Simulation summary

Compound; Symmetry; Case; Theory; Remark; Result; experimental value
La2Cu2O5; Cm; substitutional nitrogen impurity at the oxygen site (5-fold site), site fraction 1/20; GGA-PBEsol; -; "average DOS within approximately ±0.4 eV of the Fermi level 0.431 states/eV per atom; spin polarization P close to the Fermi level -19.15 %; net μ_spin per cell 2.773 μB; highest spin magnetic moment among all atomic sites 0.371 μB"; -
LaGa2Si2; P-3m1; substitutional antimony impurity at the silicon site, site fraction 1/18; GGA-PBEsol; -; average DOS within approximately ±0.4 eV of the Fermi level 0.400 states/eV per atom; -
GaBP2; Pmc21; Ge substituting for Ga, 1 in 8; r²SCAN; -; "lattice parameter a 3.464 Å; b-axis lattice constant 6.234 Å; lattice constant c 5.784 Å; doped-site bond distance d_avg, averaged over the 4 nearest neighbours 2.343 Å; relative change in volume per atom 0.048 %"; -
NaAgF2; P63/mmc; -; GGA-PBEsol; -; median of the energy distribution of optical transitions 8.286 eV; -
RhSn2; I4/mcm; substitutional arsenic impurity at the tin site, site fraction 1/16; N12; -; average DOS within approximately ±0.4 eV of the Fermi level 0.418 states/eV per atom; -
Pt2Si (diplatinum silicide); P-62m; substitutional aluminum impurity at the platinum site (11-fold site), with 5.56% aluminum; vdW-DF-cx; -; average DOS within approximately ±0.4 eV of the Fermi level 0.198 states/eV per atom; -
AgRh3NiPt4; Fmm2; -; r2SCAN+rVV10; -; net magnetization 0.61 μ_B/atom; -
TaNiGa; -; slab cut parallel to the (110) plane, ~12 Å thick, outermost Ga replaced by In; HSE; -; work function Φ 4.17 eV; -
ScPd2Ga; P63/mmc; (10-10) surface, 3.7 Å film; optB88-vdW; -; average DOS within approximately ±0.2 eV of the Fermi level 0.674 states/eV per atom; -
ilmenite-type calcium stannate (10-11); -; film thickness 18.2 Å; TM; -; valence band maximum below the vacuum level 5.03 eV; CaSnO3 (Pnma): ionisation energy = 8.305 eV (film, 12 nm, in situ UPS)
Hf4C2AsTe; P-6m2; (11-20) surface, 5.1 Å film; HSE; doubtful: it includes the strain energy of another functional's geometry; γ_surf 2.04 J m⁻²; -
AlB2-type hafnium diboride (10-11); P6/mmm; film thickness 10.6 Å; r2SCAN+SOC; -; computed VBM–CBM gap 0.00 eV; bulk HfB2 (P6/mmm): band gap = 0 eV (a metal, no gap)
Ca3La2; R-3m; neutral lanthanum vacancy defect, in the calcium-rich limit, using a cell of 35 atoms; DFT-LDA; doubtful: it includes the strain energy of another functional's geometry; formation energy 1.95 eV; -
Sc4FeGa3; P4/mmm; -; MACE-MPA-0 (machine-learned potential); -; average volume per atom 18.0 Å^3/atom; -
Ba2IrO4 (1 0 0); I4/mmm; film thickness 6.0 Å; GGA-PBEsol; -; average DOS within approximately ±0.2 eV of the Fermi level 0.795 states/eV per atom; -
ZrMoGe (1 0 0); Pnma; film thickness 14.0 Å; SCAN+rVV10; doubtful: it includes the strain energy of another functional's geometry; γ_surf 3.04 J m⁻²; -